First-principles data

AlPd₂ (Pnma) was studied in SevenNet-0 (machine-learned potential), where its volume equals 14.8 Å³ per atom.
AlNiMnSi (F4̄3m) was studied in PET-OMat-S (machine-learned potential), where its volume equals 11.3 Å³ per atom.
Within r2SCAN meta-GGA, W₂CSi (P6̄m2) is found to have a volume of 12.5 Å³ per atom.
ilmenite-type NbLiO₃ (R3̄) was studied in MACE-MPA-0 (machine-learned potential), where its volume equals 11.7 Å³ per atom. Measurements on it find a volume of 11.26 Å³/atom (diffraction).
Within GFN1-xTB (tight binding), ordered Sn₀.₂Si₀.₈C (Cm) is found to have a volume of 11.7 Å³ per atom.
Within MACE-MPA-0 (machine-learned potential), MgCd3Zn4O8 (P3m1) is found to have a volume of 14.0 Å³ per atom.
Within WC, bcc Ni is found to have a volume of 10.6 Å³ per atom. Experimentally, Ni (Fm-3m) has a volume of 10.94 Å³/atom (diffraction).
Bi₄AsSe₄Br (C2/m) was studied in PBEsol+D3(BJ), where its volume equals 27.6 Å³ per atom.
Within rev-vdW-DF2, rhombohedral WS₂ is found to have a volume of 18.0 Å³ per atom. In the lab, it shows a volume of 17.74 Å³/atom (diffraction).
Within GGA-PBEsol, ordered Ta₀.₅Nb₀.₅SiC₂ (P4̄2m) is found to have a volume of 12.2 Å³ per atom.
ordered LuAl₀.₅Ga₀.₅O₃ (R3) was studied in MACE-MPA-0 (machine-learned potential), where its volume equals 11.0 Å³ per atom.
AlZn₂Ni₃ (P4/mmm) was studied in MACE-MPA-0 (machine-learned potential), where its volume equals 12.1 Å³ per atom.
Within MACE-MPA-0+D3(BJ) (machine-learned potential), AlScLu₅LaO₁₂ (Cm) is found to have a volume of 13.0 Å³ per atom.
ordered SnS₁.₂₅Te₀.₂₅Se₀.₅ (Cm) was studied in r2SCAN meta-GGA, where its volume equals 26.0 Å³ per atom.
Within GGA-PBE, VTiO₄ (Pmn2₁) is found to have a volume of 11.5 Å³ per atom.
Zr₂CO (R3̄m) was studied in SevenNet-0 (machine-learned potential), where its volume equals 12.7 Å³ per atom.
Within GGA-PBEsol, W2MoC3 (Cm) is found to have a volume of 10.3 Å³ per atom.
InAl2N2P (P3m1) was studied in PET-MAD-S 1.6 (machine-learned potential), where its volume equals 15.1 Å³ per atom.
Within GGA-PBEsol, Co5ZnO8 (F-43m) is found to have a volume of 9.2 Å³ per atom.
Sn₂CuAu (P3̄m1) was studied in PET-OMat-S (machine-learned potential), where its volume equals 21.6 Å³ per atom.
B₄P₃N (Pm3̄m) was studied in GFN1-xTB (tight binding), where its volume equals 9.5 Å³ per atom.
Within SevenNet-0 (machine-learned potential), PbZr₃Ba₄O₁₂ (Im3̄m) is found to have a volume of 15.6 Å³ per atom.
alpha-quartz GeO₂ (P3₂21) was studied in GGA-PBE, where its volume equals 14.4 Å³ per atom. Experiment gives it a volume of 13.54 Å³/atom (298 K, diffraction).
Within PET-OMAD-S (machine-learned potential), CoIrSi₄ (P4/mmm) is found to have a volume of 13.8 Å³ per atom.